Computed values

compound	symmetry	system	theory	remark	highest phonon wavenumber at q = 0 (without LO–TO splitting) [cm-1]	experiment
TaTiSi2C4	P3m1, #156	-	MACE-MPA-0 (machine-learned potential)	without LO-TO splitting	730	-
InGa3Te2S2	P3m1, #156	+3.38% shear strain between [1-100] and [11-20]	rVV10	without LO-TO splitting	275	-
Ba2HfS4	I4/mmm, #139	-2.25% biaxial strain in the (001) plane	PBEsol	without LO-TO splitting	423	-
Al4As3Bi	P-43m, #215	-	HSE06	without LO-TO splitting	388	-
KMgBi	P4/nmm, #129	at 2 GPa	PBEsol	without LO-TO splitting	263	-
LaAgOS	Cmme	on the lattice of LaAuOS	LDA	without LO-TO splitting	462	-
B1 InN	-	-2.4% biaxial strain in the (110) plane, other dimensions held	GFN1-xTB (tight binding)	without LO-TO splitting	302	InN (F-43m): highest zone-centre phonon 457 cm⁻¹ (film, Raman scattering)
KLi2F3	Immm, #71	-	LDA	without LO-TO splitting	519	-
TiIrP	F-43m, #216	-	WC	without LO-TO splitting	288	-
2H-MoTe2	-	-0.5% uniaxial strain along [1-100]	rVV10	without LO-TO splitting	273	unstrained MoTe2 (P63/mmc): highest zone-centre phonon 290 cm⁻¹ (micro-Raman)
BaPt3	R-3m, #166	-4.5% uniaxial strain along [11-20]	HSE12	without LO-TO splitting	201	-
BaPdGe3	I4mm, #107	-3% uniaxial strain along [110]	r2SCAN	without LO-TO splitting	208	-